Computed values

Crystal, Symmetry, System, Method, Remark, Theoretical band-gap energy [eV], expt.
YSc2InN4, P4mm, -, PBEsol, -, 0.33, -
GeSiO4, C2, +2.4% biaxial strain in the (001) plane, PBEsol, -, 4.28, -
ordered Hf0.5Zr0.5Cl4, P2, -, PBE, -, 3.58, -
macedonite (lead(II) titanate), -, +2.4% strain applied along the [110] axis, GW (G0W0@PBE), -, 3.33, -
PbAs2O6, P-31m, pressure: 7.5 GPa, PBE, -, 1.92, -
SnGe3HfSiN8, Pm, +0.75% strain applied along the [100] axis, PBE0@PBE, "doubtful: the step to a band edge, which was taken from another method's bands, may not hold here", 3.43, -
ZrTaNb4N6, P3m1, "(0001) plane strained biaxially by +1.5%, remaining dimensions unchanged", PBEsol, -, 0.00, -
wurtzite zinc telluride, -, -, revPBE, -, 1.44, "ZnTe (P63mc): band gap = 2.3 eV (nanostructure, micro-photoluminescence of single nanowires at room temperature)"
ordered Zr0.25Ti0.75O2, P-4m2, ε_biax = -2.4% in the (110) plane, GW (G0W0@PBEsol), -, 3.60, -
ordered Hf0.5Zr0.5O2, Pban, ε_biax = +1% in the (100) plane, PBEsol, -, 4.20, -
InAlAs2, R3m, at 8 GPa, HSE06@PBE, -, 1.61, -
MoSTe, R3m, -, optB88-vdW, -, 0.47, -
rock-salt AgCl, Fm-3m, +3% biaxial strain in the (110) plane, GW (G0W0@PBE), -, 1.92, "unstrained AgCl (rock-salt, Fm-3m): band gap = 3.2 eV (300 K, indirect)"
La2TiRuO6, P4/mmm, -, r²SCAN, -, 0.00, -
AgCd2FeTe4, Cm, -, PBE, -, 0.00, -
tetragonal strontium titanium trioxide, -, +4.5% [110]/[001] shear strain, HSE06, -, 3.33, "SrTiO3 (perovskite, I4/mcm): band gap = 3.25 eV (single crystal, 8 K, time-gated photoluminescence)"
NaZnCO3F, P-6m2, pressure: 4 GPa, HSE06@PBE, -, 4.13, -
Ta4VN5, P-6m2, ε_biax = +0.8% in the (0001) plane, WC, -, 0.00, -
KAu3S2, C2/m, -1.5% biaxial strain in the (001) plane, HSE06@PBE, -, 2.09, -
C, -, "sheet, -0.5% biaxial strain in its plane", TPSS, -, 0.00, -
sylvite (muriate of potash), -, -, PBEsol, -, 5.09, "band gap = 8.7 eV (single crystal, direct)"
ordered Ta0.6Nb0.4C, Cm, "uniaxial ε_[001] = +1.5%, ε⊥ = 0", PBEsol, -, 0.00, -
In3SbP2, I-4m2, ε_biax = -1% in the (110) plane, PBE, -, 0.00, -
Mg10TlPb, C2, -, PBE+D3(BJ), -, 0.00, -